Simulation summary

Task: estimate the LDA+U result for Sc2PdO3S (P-6m2).
Answer: density of states within about 0.2 eV of the Fermi level 0.484 states/eV per atom

Q: What does GGA-PBEsol give for ordered Hf0.5Ti0.5O2 (I-4m2) (pressurized to 10 GPa) (remark: doubtful)?
A: The lowest optical phonon at the zone centre (negative if imaginary) is 59.36 cm⁻¹.

Experiment gives ZrSiO4 (phase not stated) an electronic permittivity of 3.8 (refractive index squared). Experiment gives ZrSiO4 (zircon, I41/amd) a refractive index of 1.95 (average value) and a size of the birefringence of 0.055 (at 589 nm).
Task: estimate the GGA-PBEsol result for zirconium silicate (F-43m).
Answer: lowest optical phonon at the zone centre (negative if imaginary) 48.98 cm⁻¹, mean electronic relative permittivity 2.317, long-wavelength refractive index (mean over directions) 1.522 and birefringence (extraordinary less ordinary index) 0.000

Experimentally, Ba0.5Sr0.5TiO3 (alloy, Pm-3m) has an optical gap of 3.2 eV (film, spin-coated at 8000 rpm on Si(100), annealed 850 C, reflectance Tauc plot).
Q: What does B3LYP give for BST50 (Fm-3m)?
A: The calculated band gap is 3.6 eV.

When MgZn2 (P63/mmc) is measured, the formation enthalpy is -32.7 kJ/mol (298 K, tin solution calorimetry).
Task: estimate the GGA-PBEsol result for η-MgZn2.
Answer: energy of formation -0.1 eV/atom

Task: estimate the r²SCAN result for HfNbN2 (Imma).
Answer: density 11.17 g/cm³, mean distance to the nearest neighbour 2.215 Å, lattice constant a 6.316 Å, lattice constant b 8.924 Å, lattice constant c 6.317 Å and mean distance from the Hf site to its 6 nearest neighbours 2.217 Å

Task: estimate the revPBE result for MnAuNiIn (F-43m).
Answer: density of states within about 0.2 eV of the Fermi level 0.557 states/eV per atom, mean Fermi velocity 5.930 10⁵ m/s, spin polarisation near the Fermi level -29.18 % and largest spin moment on one atom 3.738 μB

Task: estimate the LDA result for MoReS4 (R3m) (pressurized to 1.5 GPa).
Answer: density of states within about 0.2 eV of the Fermi level 0.674 states/eV per atom

Q: What does r²SCAN give for KScPb2S6 (Amm2)?
A: The calculated band gap is 0.9 eV.

As measured, CuAlCr4S8 (F-43m) at ambient pressure has a = 9.941 Å (300 K, synchrotron powder XRD).
Task: estimate the GGA-PBE result for CuAlCr4S8 (F-43m) (pressurized to 3 GPa).
Answer: lattice constant a 9.860 Å, density 3.845 g/cm³, mean distance to the nearest neighbour 2.295 Å, shortest distance from S to its first shell of neighbours 2.270 Å, longest distance from S to its first shell of neighbours 2.426 Å and change in volume -3.028 %

When unstrained NaFeO2 (R-3m) is measured, the saturation moment per atom is 1.25 μB (in a saturating field, pulsed-field magnetization to 25 T).
Task: estimate the GGA-PBE result for sodium ferrite (C2/m) (+0.75% (001) biaxial strain).
Answer: net moment 0.0 μB/atom

Task: estimate the r²SCAN result for K2MnAlF7 (Imma).
Answer: net moment 0.0 μB/atom

Task: estimate the GGA-PBE result for IrPdGeSi (Pm).
Answer: volume 16 Å³/atom

Task: estimate the GW (G0W0@PBE) result for YGaN2 (R-3m).
Answer: calculated smallest direct gap 2.767 eV

Task: estimate the GGA-PBEsol result for AuLiZn2 (Fm-3m) (constrained to the AuScZn2 lattice).
Answer: density of states within about 0.2 eV of the Fermi level 0.278 states/eV per atom and mean Fermi velocity 11.84 10⁵ m/s

Q: What does PBE0 give for ordered AlP0.5As0.5 (P-4m2) (+3% [100]/[001] shear strain)?
A: The calculated band gap is 2.6 eV.

Task: estimate the r²SCAN+rVV10 result for Co2Pt3Si10 (I4/mmm).
Answer: volume 14 Å³/atom

Experiment gives HfO2 (monoclinic, P21/c) a refractive index of 2.03 (film, at 550 nm, spectroscopic ellipsometry). Experiment gives HfO2 (phase not stated) an electronic permittivity of 4 (from refractive index squared).
Task: estimate the GGA-PBEsol result for monoclinic HfO2 (P21/c).
Answer: mean electronic relative permittivity 4.892 and long-wavelength refractive index (mean over directions) 2.212

Task: estimate the PBE+D3 result for CuAlCl4 (P-42c) (remark: doubtful: it includes the strain energy of another functional's geometry).
Answer: energy of formation -1.2 eV/atom

Q: What does MACE-MPA-0+D3(BJ) (machine-learned potential) give for silver nitrate (R3c) ([0001] axis strained by +2%, remaining dimensions unchanged) (remark: doubtful: it relaxed to a cell whose proportions differ from the given one's by over 8%)?
A: The energy relative to the unstrained cell is 0.622 meV/atom and the uniaxial stress, positive in tension is 0.700 GPa.

Task: estimate the GGA-PBE result for In3La (P4/mmm) (constrained to the Li3La lattice).
Answer: mean distance to the nearest neighbour 3.163 Å and mean distance from the In site to its 12 nearest neighbours 3.383 Å

Q: What does GGA-PBEsol give for PbCdSeTe (R3m) (remark: without LO-TO splitting)?
A: The top optical phonon is 130 cm-1.

Q: What does GGA-PBEsol give for ordered Sn0.5Ge2.5N4 (R-3m) (-2.4% (11-20) biaxial strain)?
A: The mean electron mass is 0.29 m_e.

Q: What does GGA-PBEsol give for ScInGa2O6 (Cm) (+1% (001) biaxial strain)?
A: The volume is 12 Å³/atom.

Task: estimate the PET-OMat-S (machine-learned potential) result for HfZrGe2O8 (P422).
Answer: bulk modulus 220 GPa

Task: estimate the MS2 result for antiperovskite Ti3TlC (constrained to the Ti3AlC lattice).
Answer: density of states within about 0.2 eV of the Fermi level 0.726 states/eV per atom

Q: What does GGA-PBE give for In2PAs (P-4m2)?
A: The lattice constant a is 4.288 Å, the lattice constant c is 6.066 Å, the density is 4.996 g/cm³ and the mean distance to the nearest neighbour is 2.612 Å.

Q: What does PET-OMAD-S (machine-learned potential) give for ordered In0.5Ga1.5O3 (R3) (under uniaxial strain of -1.2% in the [0001] direction)?
A: The lowest optical phonon at the zone centre (negative if imaginary) is 139.9 cm⁻¹.

Q: What does PBE+D3(BJ) give for TlGaSSe (P3m1) (+0.75% (0001) biaxial strain)?
A: The lattice constant a is 3.895 Å, the lattice constant c is 16.01 Å, the density is 6.082 g/cm³, the mean distance to the nearest neighbour is 2.550 Å, the shortest distance from S to its first shell of neighbours is 2.442 Å and the longest distance from S to its first shell of neighbours is 2.592 Å.

Task: estimate the r²SCAN result for CuAu-ordered Al0.5Ga0.5As ([100] axis strained by +1%, remaining dimensions unchanged).
Answer: energy relative to the unstrained cell 1.006 meV/atom and uniaxial stress, positive in tension 1.403 GPa

Task: estimate the TPSS result for Pd3In2Bi2 (C2/m) (constrained to the Ni3In2Bi2 lattice).
Answer: density of states within about 0.2 eV of the Fermi level 0.382 states/eV per atom

In experiments on ZnSe (F-43m), the volume is 22.76 Å³/atom (diffraction).
Q: What does GGA-PBEsol give for zinc selenide (P6_3/mmc)?
A: The volume is 18 Å³/atom.